According to revPBE+D3, fergusonite samarium orthoniobate has a volume per atom of 13.0 Å³/atom.
According to LAK, Nb2CuTl3Se12 (space group P2_1/c, No. 14) (geometry from r2SCAN plus rVV10 nonlocal correlation) has a calculated bandgap energy of 1.35 eV.
In the lab, SnTe (Fm-3m) shows a refractive index of 6.5 (rock salt, 300 K). According to BLYP, rock salt stannous telluride (space group Fm-3m, No. 225) (remark: of the electrons alone, at long wavelengths) has a refractive index (RI) of 6.18 and a birefringence of 0.000.
In the lab, MgTiO3 (R-3) shows a static permittivity of 16. According to PBE, geikielite (magnesium titanium trioxide) has an ε(0) of 20.2.
In the lab, LiCoO2 (R-3m) shows a highest zone-centre phonon of 595 cm⁻¹ (rhombohedral layered, Raman spectroscopy). At the vdW-DF2 level, layered lithium cobalt dioxide (remark: without LO-TO splitting) shows a maximum zone-center phonon frequency (no LO-TO splitting) of 550 cm⁻¹.
Experiment gives Ag (Fm-3m) a = 4.07 Å. At the optB86b-vdW level, Ag (space group Fm-3m) shows a lattice constant a of 4.094 Å.
Measurements on Tl2TeI6 (P21/c) find an optical gap of 1.47 eV (optical). At the revPBE level, Tl2TeI6 (space group P2_1/c, No. 14) (remark: it relaxed far from the starting structure) shows a calculated bandgap energy of 1.93 eV.
In experiments on NdFeO3 (Pnma), the ordered moment is 4.57 μB (for Fe, 43 K, neutron powder diffraction). According to rVV10, NdFeO3 (space group Pnma) (remark: 4f moments left out) has a m_spin(Fe) of 3.52 μ_B.
Measurements on TlS (I4/mcm) find a = 7.79, c = 6.79 Å (powder X-ray diffraction at room temperature). According to r²SCAN+D4, TlSe-type thallium monosulfide has a lattice constant a of 7.921 Å and a c lattice constant of 6.953 Å.
When AgI (P63mc) is measured, the band gap is 2.8 eV. At the PBE level, beta-silver monoiodide (space group P6_3mc, No. 186) shows a calculated minimum vertical gap between the valence and conduction bands of 1.36 eV.
At the HSE06 level, tetragonal Pb2CsBr5 shows a calculated minimum vertical gap between the valence and conduction bands of 4.20 eV.
Experiment gives AlP (F-43m) a refractive index of 3.027 (at 506 nm, at the band gap energy). According to r²SCAN with independent particles and r²SCAN's gap, at long wavelengths, cubic aluminum monophosphide (single point on the r2SCAN geometry) has a refractive index (RI) of 2.76 and a birefringence of 0.000.